First-principles data

With DFT (r2SCAN), we obtain for the Th<sub>2</sub>Ge(1 0 1) surface in I4/mcm (film thickness 4.6 Å) a mean density of states in a window of roughly ±0.2 eV centred on E<sub>F</sub> of 0.908 states/eV per atom.
Calculations on La<sub>2</sub>Pd<sub>6</sub>Zn in P-3m1 with r²SCAN+SOC yield a mean density of states in a window of roughly ±0.2 eV centred on E<sub>F</sub> of 0.244 states/eV per atom.
Calculations on iron monoaluminide in Imma with SCAN+rVV10 yield a mean density of states in a window of roughly ±0.2 eV centred on E<sub>F</sub> of 0.601 states/eV per atom, a ⟨v<sub>F</sub>⟩ of 3.734 10⁵ m/s, a spin polarization near E<sub>F</sub> of -55.24 % and a maximum spin magnetic moment on a single atom of 2.351 Bohr magnetons. Measurements on FeAl (Pm-3m) find an ordered moment of 0 μB (for Fe).
With DFT (r2SCAN), we obtain for the SrMgAg(1 0 0) surface in P4/nmm (film thickness 11.3 Å) a mean density of states in a window of roughly ±0.2 eV centred on E<sub>F</sub> of 0.594 states/eV per atom.
Calculations on Zr<sub>2</sub>Ge in P4/nmm with DFT (PBEsol) yield a mean density of states in a window of roughly ±0.2 eV centred on E<sub>F</sub> of 0.612 states/eV per atom, an arithmetic mean of the Voigt and Reuss shear moduli of 62.13 GPa, a VRH Young's modulus of 159.9 GPa, a c<sub>11</sub> of 167.9 GPa, a c<sub>12</sub> of 119.2 GPa and a c<sub>13</sub> of 69.79 GPa.
With DFT (PBEsol), we obtain for the Sc<sub>4</sub>Pd<sub>2</sub>Al(0001) surface in R-3m (film thickness 7.3 Å) a mean density of states in a window of roughly ±0.2 eV centred on E<sub>F</sub> of 0.815 states/eV per atom.
With DFT (r2SCAN), we obtain for the V<sub>5</sub>GaGe<sub>2</sub>(1 0 1) surface in I4/mcm (film thickness 4.3 Å) a mean density of states in a window of roughly ±0.2 eV centred on E<sub>F</sub> of 0.949 states/eV per atom.
With DFT (r2SCAN), we obtain for the VMo<sub>6</sub>(0001) surface in R-3m (film thickness 6.3 Å) a mean density of states in a window of roughly ±0.2 eV centred on E<sub>F</sub> of 0.942 states/eV per atom.
Calculations on Ru3Ga2Al in Cmmm with DFT (r2SCAN) yield a mean density of states in a window of roughly ±0.2 eV centred on E<sub>F</sub> of 0.815 states/eV per atom.
Calculations on the (110) surface of VPt in P4/mmm (17.0 Å film) with DFT (PBEsol) yield a mean density of states in a window of roughly ±0.2 eV centred on E<sub>F</sub> of 0.905 states/eV per atom.
With DFT (r2SCAN), we obtain for the PdPtGe(10-10) surface in P6<sub>3</sub>mc (film thickness 14.2 Å) a mean density of states in a window of roughly ±0.2 eV centred on E<sub>F</sub> of 0.372 states/eV per atom.
Calculations on the Sr<sub>3</sub>Cu<sub>2</sub>In<sub>4</sub>(1 1 0) surface in C2/m (film thickness 4.3 Å) with AM05 yield a mean density of states in a window of roughly ±0.2 eV centred on E<sub>F</sub> of 0.419 states/eV per atom.
With rev-vdW-DF2, we obtain for the (001) surface of ZrNi2Ge3 in I4/mmm (11.9 Å film) a mean density of states in a window of roughly ±0.2 eV centred on E<sub>F</sub> of 0.645 states/eV per atom.
With MVS, we obtain for the (001) surface of TiW2 in I4/mmm (14.2 Å film) a mean density of states in a window of roughly ±0.2 eV centred on E<sub>F</sub> of 0.998 states/eV per atom.
With DFT (r2SCAN), we obtain for the Ta<sub>2</sub>Pd(1 1 0) surface in Fmmm (film thickness 13.8 Å) a mean density of states in a window of roughly ±0.2 eV centred on E<sub>F</sub> of 0.773 states/eV per atom.
Calculations on the (110) surface of Ni4CuAl3 in P4/mmm (10.2 Å film) with hybrid DFT (HSE06) yield a mean density of states in a window of roughly ±0.2 eV centred on E<sub>F</sub> of 0.376 states/eV per atom.
With BLYP, we obtain for the RhCo(1 1 0) surface in I4<sub>1</sub>/amd (film thickness 10.2 Å) a mean density of states in a window of roughly ±0.2 eV centred on E<sub>F</sub> of 1.753 states/eV per atom, a spin polarization near E<sub>F</sub> of -12.32 % and a maximum spin magnetic moment on a single atom of 1.893 Bohr magnetons.
With hybrid DFT (HSE06), we obtain for the Sc<sub>2</sub>Pd<sub>3</sub>Sn<sub>2</sub>(11-20) surface in R3m (film thickness 9.1 Å) a mean density of states in a window of roughly ±0.2 eV centred on E<sub>F</sub> of 0.544 states/eV per atom.
Calculations on the EuIrSn<sub>2</sub>(0 0 1) surface in Cmcm (film thickness 11.2 Å) with DFT (PBEsol) yield a mean density of states in a window of roughly ±0.2 eV centred on E<sub>F</sub> of 1.361 states/eV per atom, a spin polarization near E<sub>F</sub> of 58.44 % and a maximum spin magnetic moment on a single atom of 6.754 Bohr magnetons.
Calculations on the Ca<sub>3</sub>Ni<sub>4</sub>In<sub>4</sub>(0 0 1) surface in I-43m (film thickness 11.5 Å) with hybrid DFT (HSE06) yield a mean density of states in a window of roughly ±0.2 eV centred on E<sub>F</sub> of 0.435 states/eV per atom.
With DFT (PBEsol), we obtain for the Ti<sub>2</sub>PdSi<sub>2</sub>(1 0 0) surface in P4/mbm (film thickness 12.4 Å) a mean density of states in a window of roughly ±0.2 eV centred on E<sub>F</sub> of 0.735 states/eV per atom.
Calculations on the (110) surface of SrAuAg in Pnma (6.0 Å film) with r²SCAN+SOC yield a mean density of states in a window of roughly ±0.2 eV centred on E<sub>F</sub> of 0.297 states/eV per atom.
Calculations on the Rh<sub>3</sub>Al<sub>4</sub>(0001) surface in R-3m (film thickness 20.2 Å) with hybrid DFT (HSE06) yield a mean density of states in a window of roughly ±0.2 eV centred on E<sub>F</sub> of 0.380 states/eV per atom.
Calculations on the ScHf<sub>4</sub>Rh<sub>5</sub>(1 1 0) surface in P4/mmm (film thickness 4.6 Å) with DFT-LDA yield a mean density of states in a window of roughly ±0.2 eV centred on E<sub>F</sub> of 0.657 states/eV per atom.
With DFT-LDA, we obtain for the HfPd<sub>2</sub>Ag(1 1 0) surface in P4/mmm (film thickness 4.8 Å) a mean density of states in a window of roughly ±0.2 eV centred on E<sub>F</sub> of 0.431 states/eV per atom.
Calculations on a slab cut parallel to the (010) plane of ScHf<sub>5</sub>C<sub>6</sub> (~10 Å slab cut parallel to {110} of the cubic parent structure, with Ta occupying the outermost Hf sites) with hybrid DFT (HSE06) yield a mean density of states in a window of roughly ±0.2 eV centred on E<sub>F</sub> of 0.354 states/eV per atom.
With optPBE-vdW, we obtain for SrLa5In4 in P4/mmm a mean density of states in a window of roughly ±0.2 eV centred on E<sub>F</sub> of 0.974 states/eV per atom.
Calculations on Ga<sub>3</sub>Al<sub>2</sub>P<sub>3</sub>Sb<sub>2</sub> in R3m with r²SCAN+SOC yield a mean density of states in a window of roughly ±0.2 eV centred on E<sub>F</sub> of 0.013 states/eV per atom.
Calculations on Pd<sub>2</sub>AuZn<sub>6</sub> in P-62m with DFT (PBEsol) yield a mean density of states in a window of roughly ±0.2 eV centred on E<sub>F</sub> of 0.297 states/eV per atom.
Calculations on the (110) surface of Zr3ZnIn2 in P4/mmm (8.7 Å film) with vdW-DF-cx yield a mean density of states in a window of roughly ±0.2 eV centred on E<sub>F</sub> of 1.026 states/eV per atom.
Calculations on the CaScBi<sub>2</sub>(10-10) surface in R-3m (film thickness 12.2 Å) with DFT (PBEsol) (remark: doubtful) yield a mean density of states in a window of roughly ±0.2 eV centred on E<sub>F</sub> of 0.426 states/eV per atom.
Calculations on the SrNiAl<sub>2</sub>(11-20) surface in R3m (film thickness 8.4 Å) with vdW-DF3-opt1 (remark: doubtful) yield a mean density of states in a window of roughly ±0.2 eV centred on E<sub>F</sub> of 0.587 states/eV per atom.